Computed values

Task: estimate the DFT-r2SCAN result for tetragonal CaLaMgAg (P4mm, #99).
Answer: V/N 28.8 Å³ per atom

Q: What does r2SCAN+rVV10 give for tetragonal BaSc2P2 (I4/mmm, #139)?
A: The V/N is 25.1 Å³ per atom.

Q: What does r2SCAN+rVV10 give for triclinic C14H14IN3O3S (P-1, #2)?
A: The V/N is 10.3 Å³ per atom.

Task: estimate the DFT-r2SCAN result for orthorhombic Ti3NiIr2In2Ga (Amm2, #38).
Answer: V/N 15.9 Å³ per atom

Q: What does r2SCAN+U give for Ru-1212 (Sr2GdCu2RuO8) (P4/mbm, #127)?
A: The V/N is 12.2 Å³ per atom.

Q: What does DFT-r2SCAN give for rhombohedral Na2SrSn3O8 (R3m, #160)?
A: The V/N is 14.4 Å³ per atom.

Q: What does r2SCAN+rVV10 give for SrCaAu2Bi2 (P-3m1)?
A: The V/N is 27.8 Å³ per atom.

Task: estimate the DFT-r2SCAN result for monoclinic HgHfGeO5 (C2/c, #15).
Answer: V/N 14.3 Å³ per atom

Q: What does DFT-r2SCAN give for LaNi3Ga2 (P6/mmm)?
A: The V/N is 15.5 Å³ per atom.

Q: What does DFT-r2SCAN give for rhombohedral Mg2GaAs (R-3m, #166)?
A: The V/N is 21.6 Å³ per atom.

Q: What does DFT-r2SCAN give for La3Ni4Ga2 (C2/m)?
A: The V/N is 19.6 Å³ per atom.
When La3Ni4Ga2 (C2/m) is measured, the volume is 19.89 Å³/atom (diffraction).

Q: What does r2SCAN+rVV10 give for orthorhombic SrTe3S6 (Cmc21, #36)?
A: The V/N is 26.1 Å³ per atom.

Task: estimate the DFT-r2SCAN result for tetragonal Sc2MnIr3Si4 (P-4m2, #115).
Answer: V/N 15.7 Å³ per atom

Task: estimate the r2SCAN+rVV10 result for triclinic K3Pb2Cl8 (P-1, #2).
Answer: V/N 36.4 Å³ per atom

Task: estimate the r2SCAN+rVV10 result for rhombohedral KNaCa2Br6 (R3, #146).
Answer: V/N 32.5 Å³ per atom

Q: What does r2SCAN+rVV10 give for C22H30Cl4N8Pd (P-1)?
A: The V/N is 10.0 Å³ per atom.

Q: What does r2SCAN+U give for trigonal RbBaUBr6 (P-31c, #163)?
A: The V/N is 44.1 Å³ per atom.

Task: estimate the r2SCAN+rVV10 result for monoclinic Tl2BaGeBr6 (P21/c, #14).
Answer: V/N 34.1 Å³ per atom

Task: estimate the r2SCAN+rVV10 result for orthorhombic BaMgSnAs2 (Cmc21, #36).
Answer: V/N 29.9 Å³ per atom

Q: What does DFT-r2SCAN give for Pd3Sn2Ge (P21/m)?
A: The V/N is 18.4 Å³ per atom.

Task: estimate the r2SCAN+U+rVV10 result for triclinic LiV2F10·2H2O (P1, #1).
Answer: V/N 10.3 Å³ per atom

Q: What does DFT-r2SCAN give for La2Pd3CuAs4 (P-4m2)?
A: The V/N is 19.5 Å³ per atom.

Q: What does r2SCAN+rVV10 give for monoclinic PdIr3Se8 (C2/m, #12)?
A: The V/N is 19.9 Å³ per atom.

Q: What does DFT-r2SCAN give for hexagonal Hf2VAl3 (P63/mmc, #194)?
A: The V/N is 17.4 Å³ per atom.

Task: estimate the DFT-r2SCAN result for rhombohedral Ta2V3W (R-3m, #166).
Answer: V/N 15.5 Å³ per atom

Task: estimate the DFT-r2SCAN result for α-BaCr2O7.
Answer: V/N 16.0 Å³ per atom
As measured, it has a volume of 16.02 Å³/atom (diffraction).

Task: estimate the DFT-r2SCAN result for orthorhombic PrHoS3 (Cmcm, #63).
Answer: V/N 23.9 Å³ per atom

Task: estimate the DFT-r2SCAN result for orthorhombic V2Fe3Rh3 (Pmmm, #47).
Answer: V/N 13.1 Å³ per atom

Q: What does DFT-r2SCAN give for orthorhombic TiPt2Zn2Ga (Pmc21, #26)?
A: The V/N is 15.3 Å³ per atom.

Task: estimate the r2SCAN+U result for tetragonal NaBiCu2O4 (P4/nmm, #129).
Answer: V/N 13.9 Å³ per atom

Task: estimate the DFT-r2SCAN result for tetragonal V2NiRh (P4/mmm, #123).
Answer: V/N 12.5 Å³ per atom

Task: estimate the r2SCAN+rVV10 result for triclinic C35H38O5 (P1, #1).
Answer: V/N 8.4 Å³ per atom